Calculated properties

Calculations on Li1 Se2 Sm1 [R-3m] with r2SCAN+rVV10 yield an E_f of -1.9 eV per atom.

With PBE, we obtain for Rb2RuF6 [P-3m1] an E_f of -2.3 eV per atom.

With r2SCAN+rVV10, we obtain for Cu2 Na2 S4 Ti1 [P4_2/mcm] an average volume per atom of 20 Å³/atom.

Calculations on Cl2 Co1 O2 Sr2 [I4/mmm] with r2SCAN+U yield a largest atomic magnetic moment of 2.48 μ_B, a saturation magnetization of 0.00 T and an energetic preference for ferromagnetism over the lowest-lying alternative ordering of -100 meV per magnetic atom.

Calculations on Hf3 O8 Zr1 [P1] with r2SCAN yield a theoretical density of 9.33 g/cc, an energy above the lowest-energy combination of other phases of 20 meV atom⁻¹ and an energy of cohesion of 7.73 eV per atom.

With r2SCAN, we obtain for Mn1 Rh1 Se3 Tl1 [P6_3mc] a calculated minimum direct band gap of 0.82 eV.

Calculations on N1 Ni1 V1 [P3m1] with r2SCAN yield a shear modulus of 145 GPa and a modulus of elasticity in tension of 364 GPa.

With HSE06, we obtain for Ag2 Ca1 P2 Sr1 [P6_3/mmc] an average volume per atom of 22 Å³/atom.

With r2SCAN+rVV10, we obtain for Ag1 Ba1 Bi1 [P6_3/mmc] a compression modulus of 41 GPa.

Calculations on I5 Mg2 Sb1 Se1 [Cm] with rev-vdW-DF2 yield an E_f of -0.8 eV per atom.

Calculations on Fe3 Li4 Mo1 O8 [C222] with r2SCAN+U yield an E_f of -2.0 eV per atom.

With r2SCAN, we obtain for Cu2 Na4 S3 [C2/m] an E_f of -0.9 eV per atom.

Calculations on F6 H1 Lu2 Na1 [C2/m] with HSE06 yield a calculated energy band gap of 6.6 eV.

With HSE06, we obtain for Ag1 Ca1 Te3 Y1 [R3m] a calculated energy band gap of 1.5 eV.

With r2SCAN, we obtain for Na1 O3 Re1 [P-1] a shear modulus of 33 GPa and a modulus of elasticity in tension of 88 GPa.

With r2SCAN+rVV10, we obtain for Bi2 Eu1 O4 [C2/m] a theoretical density of 8.41 g/cc, an energy of cohesion of 4.61 eV per atom and a N(EF) of 0.70 per eV per atom.

Calculations on Ba2 Ge3 Ni1 [Fmmm] with r2SCAN yield a net magnetization of 0.0 μB per atom.

With r2SCAN, we obtain for Co1 Cu1 F6 [P2_1/c] a net magnetization of 0.0 μB per atom.

Calculations on K3GaF6 [Fm-3m] with PBE yield a net magnetization of 0.0 μB per atom.

Calculations on Al2 As4 Cd1 Si1 [I-42m] with PBE yield a net magnetization of 0.0 μB per atom.

Calculations on CeOF2 [Pna21] with r2SCAN yield a net magnetization of 0.0 μB per atom.

Calculations on Rb2KCl3 [P-3m1] with PBE yield a net magnetization of 0.0 μB per atom.

With r2SCAN+rVV10, we obtain for In1 K1 S2 [R-3m] an average volume per atom of 24 Å³/atom. Experiment gives In1 K1 S2 (C2/c) a volume of 27.91 Å³/atom (diffraction).

Calculations on Rb1 S2 V1 [C2/c] with HSE06 yield a calculated minimum direct band gap of 1.80 eV.